r2SCAN run on hexagonal AGS (space group P6_3/mmc) finished: average volume per atom = 17.9 Å^3/atom; vs observed: AgGaS2 (I-42d): volume = 21.15 Å³/atom (diffraction)